Computed values

Ta₂AlLaO₈ (P2)
functional: HSE06
calculated band gap: 5.21 eV

PbFe₅ (P4/mmm)
functional: PBEsol
magnetic moment: 2.05 μB per atom

Cs2Cu2HfSe4 (C2)
functional: HSE12s
remark: doubtful: it includes the strain energy of another functional's geometry
energy relative to the C222 order with 100% unlike pairs: 134.4 meV/atom

Au₄NbMg₃ (P4/mmm)
functional: OFR2
density of states within about 0.2 eV of the Fermi level: 0.404 states/eV per atom

rock-salt CdTe (Fm-3m), +1.5% biaxial strain in the (110) plane
functional: LDA
calculated band gap: 0.00 eV
experiment: unstrained CdTe (F-43m): band gap = 1.56 eV (0 K)

NbVMo4 (P21/m), -1.2% biaxial strain in the (001) plane
functional: HSE06
calculated band gap: 0.00 eV

Al₂Ga₃N₄Sb (Cm)
functional: PBEsol
volume: 13.3 Å³ per atom

OsRb₃S₄ (I4/mmm)
functional: HSE06
largest spin moment on one atom: 0.814 μB

AlBNP (C2/m), on the lattice of GaBNP
functional: r²SCAN+rVV10
hole mass (harmonic mean over directions): 0.557 m_e

tetragonal yttrium niobate, at 3 GPa
functional: r²SCAN
change in volume: -2.052 %

Sr₂Se₃ (P1̄)
functional: MGGAC
calculated band gap: 1.86 eV

ordered Hf₀.₅Ti₁.₅N (P4mm), +2.25% uniaxial strain along [001]
functional: optB86b-vdW
calculated band gap: 0.00 eV

C₁₀H₈N₂S (P1̄), at 3 GPa
functional: rVV10
remark: doubtful: two programs disagree under rVV10
hole mass (harmonic mean over directions): 2.725 m_e

C₆H₁₆O₄P₂ (P1̄), at 8 GPa
functional: LDA
calculated band gap: 2.85 eV

half-Heusler CoVSb, spins parallel
functional: rVV10
magnetic moment: 0.33 μB per atom
experiment: CoVSb (C1b, F-43m): saturation moment per atom = 0.06 μB (annealed at 850 C, weak itinerant ferromagnet, static magnetization)

AuUCsTe₃ (Cmcm), +2.4% biaxial strain in the (010) plane
functional: LDA
volume: 33.1 Å³ per atom

MoNi3Co2 (P-6m2)
functional: PBEsol+DMFT
calculated band gap: 0.00 eV

SnNbS₂Se₂ (P3̄m1)
functional: vdW-DF-cx
density of states within about 0.2 eV of the Fermi level: 0.380 states/eV per atom

ordered W₀.₅Mo₀.₅O₃ (P3m1)
functional: mBEEF
remark: doubtful: it includes the strain energy of another functional's geometry
formation energy: -2.20 eV per atom

GaCrBr₂F (P4/mmm), no spin
functional: WC
remark: doubtful: it includes the strain energy of another functional's geometry
energy relative to the ferromagnetic start: 1898 meV per Cr atom

Mg₄Hg₂SeTe₅ (P3m1)
functional: r²SCAN
shear modulus (Hill average): 14.22 GPa
Young's modulus (Hill average): 38.15 GPa
elastic constant C11: 63.30 GPa
elastic constant C12: 30.74 GPa
elastic constant C13: 26.29 GPa

Sn₃Pb₅ (P4/mmm)
functional: MS2
remark: doubtful: it includes the strain energy of another functional's geometry
formation energy: 0.01 eV per atom

P2-sodium cobalt oxide
functional: r²SCAN
formation energy: -1.61 eV per atom

Ba₂PVN₄ (P4mm)
functional: WC
density of states within about 0.2 eV of the Fermi level: 0.252 states/eV per atom
spin polarisation near the Fermi level: 8.54 %
largest spin moment on one atom: 0.551 μB

La2Ti2O7 (C2/m)
functional: MACE-MPA-0 (machine-learned potential)
lowest optical phonon at the zone centre (negative if imaginary): 72.17 cm⁻¹

Al₂Np (Fd3̄m)
functional: LDA
magnetic moment: 1.33 μB per atom
experiment: saturation moment per atom = 0.4033 μB (bulk magnetization)

zinc silicon phosphide (Pna2₁)
functional: TM
remark: doubtful: it includes the strain energy of another functional's geometry
formation energy: -0.25 eV per atom
experiment: ZnSiP2 (I-42d): formation enthalpy = -123.9 kJ/mol

BiSnIn₂Au (P3m1)
functional: PET-OMat-S (machine-learned potential)
bulk modulus: 40 GPa

Ga₃CoMn₂ (P4/mmm)
functional: PBEsol
volume: 12.4 Å³ per atom

Hf₂N₂O (C2/m), -2% biaxial strain in the (001) plane
functional: HSE06@PBE
calculated band gap: 3.11 eV

Pt₆PdCoGe₄ (Pm)
functional: r²SCAN
density of states within about 0.4 eV of the Fermi level: 0.316 states/eV per atom

MnMg₆As₂ (P6̄2m), -0.75% uniaxial strain along [0001]
functional: TPSS
calculated band gap: 0.00 eV